DFT results

Compound	Space group	System	Theory	Result	experiment
kingstonite (Rh3S4)	C2/m	-	HISS	density of states within about 0.4 eV of the Fermi energy 0.138 states/eV per atom	-
AlInCu2O4	Pmma	neutral V_Al center, supercell of 32 atoms	r2SCAN meta-GGA	M_tot per cell 3 Bohr magnetons; max. atomic spin moment ms 0.287 Bohr magnetons	-
arsenic trioxide (As2O3)	C2	-	HSE06+D3	mean atomic volume 17.9 Å3/atom	As2O3 (P21/c): volume = 16.25 Å³/atom (100 K, diffraction)
In2Sc3Y3N8	P2/m	P_N center (next to 1 In, 2 Sc and 3 Y), 1 out of 16	DFT (PBEsol)	substitution energy E_sub 2.36 eV	-
PtCo4Fe	P6/mmm	(10-10) surface, 3.5 Å slab	PBEsol+SOC	vacuum work function 4.37 eV	-
VPd2Zn	P4/mmm	(110) surface, 3.9 Å film	r²SCAN+D3(BJ)	calculated VBM–CBM gap 0.00 eV	-
Co3Fe2Ge	P-3m1	(10-10) surface, 13.8 Å slab	MVS	vacuum work function 4.05 eV	-
MoTi2Mg	-	film with its surfaces parallel to the (110) planes, roughly 9 angstroms thick, using the ordered phase's crystallographic axes, outermost magnesium atoms replaced by calcium	r2SCAN meta-GGA	calculated VBM–CBM gap 0.00 eV	-
MoZrSi	Pnma	(100) surface, 6.9 Å slab	PET-OMat-S (machine-learned potential)	surface energy γ 2.62 J/m²	-
In2Ga2S5Se	C2	-	TM	calculated largest gap near EF 0.363 eV; calculated energy separation between the highest filled and lowest empty states 0.363 eV	-
Mo2C	-	(11-20) film, about 10 Å thick, with Cr for the outermost Mo	r2SCAN meta-GGA	density of states within about 0.2 eV of the Fermi energy 0.632 states/eV per atom; DOS spin polarization near EF 12.23 %; max. atomic spin moment ms 2.845 Bohr magnetons	-
Zn4CdMg3O8	C2	-	DSH	calculated largest gap near EF 4.748 eV; calculated energy separation between the highest filled and lowest empty states 4.748 eV	-
ZnCdO2	Cmc2_1	(010) surface, 12.6 Å slab	r²SCAN+D3(BJ)	surface energy γ 1.47 J/m²	-
Zr2S3Te	C2/m	Sb_S center (site 2 of 3), 1 out of 18	PET-OMat-S+D3(BJ) (machine-learned potential)	substitution energy E_sub 2.70 eV	-
ThPt2	I4/mmm	(001) surface, 21.5 Å film	HSE06 hybrid DFT	vacuum work function 3.65 eV	-
Bi2ScS4Cl	C2/m	(010) surface, 9.8 Å slab	DFT (PBEsol)	surface energy γ 0.69 J/m²	-